DFT results

## ordered CoGe0.5Si0.5 (P2_1, No. 4)
PET-OMat-S (machine-learned potential) results
average volume per atom: 11.7 A^3/atom

## PbCl2-type barium dichloride
SevenNet-0 (machine-learned potential) results
average volume per atom: 30.8 A^3/atom
expt.: volume = 29.24 Å³/atom (diffraction)

## ordered Mg0.5Zn0.5O (P-4m2, No. 115)
PBE results
average volume per atom: 12.3 A^3/atom

## Sn4Pt3PdTi4 (P-43m, No. 215)
PBEsol results
average volume per atom: 19.3 A^3/atom

## zinc-blende gallium mononitride (F-43m, No. 216)
SevenNet-l3i5 (machine-learned potential) results
average volume per atom: 11.8 A^3/atom
expt.: GaN (P63mc): volume = 11.52 Å³/atom (diffraction)

## rock-salt InN (Fm-3m)
PET-OMat-S (machine-learned potential) results
average volume per atom: 13.1 A^3/atom
expt.: InN (P63mc): volume = 15.39 Å³/atom (diffraction)

## TaZrB2 (R-3m, No. 166)
PBE results
average volume per atom: 13.3 A^3/atom

## CsRbO2 (Imm2)
MACE-MPA-0 (machine-learned potential) results
average volume per atom: 25.9 A^3/atom

## SnZrSi2O8 (Cm, No. 8)
PBE results
average volume per atom: 22.9 A^3/atom

## Zn2ZrTiO6 (C2/m)
r2SCAN+D3(BJ) results
average volume per atom: 12.3 A^3/atom

## SbSeI (antimony selenide iodide) (Pnma, No. 62)
SevenNet-0+D3(BJ) (machine-learned potential) results
average volume per atom: 32.8 A^3/atom
expt.: volume = 31.15 Å³/atom (diffraction)

## Ba2ZrSnO6 (Fm-3m)
SevenNet-l3i5 (machine-learned potential) results
average volume per atom: 15.0 A^3/atom

## Al4Sb2AsP (P-42m, No. 111)
WC results
average volume per atom: 25.6 A^3/atom

## NbZr2C2N (P-3m1, No. 164)
PBEsol results
average volume per atom: 11.8 A^3/atom

## BiSb3Se2Te4 (Cm, No. 8)
SevenNet-l3i5+D3(BJ) (machine-learned potential) results
average volume per atom: 30.1 A^3/atom

## Ca2P (R-3m, No. 166)
PBE results
average volume per atom: 34.8 A^3/atom

## Ga4In2PSb5 (Pm, No. 6)
PBE results
average volume per atom: 30.4 A^3/atom

## ordered W0.2Mo0.8 (C2/m, No. 12)
MACE-MPA-0 (machine-learned potential) results
average volume per atom: 15.7 A^3/atom

## AgS (C2/c)
PW91 results
average volume per atom: 20.6 A^3/atom

## ordered Ga0.6Al0.4P (R3m, No. 160)
SevenNet-l3i5 (machine-learned potential) results
average volume per atom: 20.8 A^3/atom

## ZrHfBa2O6 (P4/mmm, No. 123)
PBE results
average volume per atom: 15.0 A^3/atom

## LaNbO4 (lanthanum orthoniobate) (I4_1/a, No. 88)
MACE-MPA-0 (machine-learned potential) results
average volume per atom: 14.5 A^3/atom
expt.: LaNbO4 (C2/c): volume = 13.95 Å³/atom (diffraction)

## Pt2K3CsC4 (P3m1, No. 156)
PBE results
average volume per atom: 26.2 A^3/atom

## AgAu (R-3m, No. 166)
PBE results
average volume per atom: 17.8 A^3/atom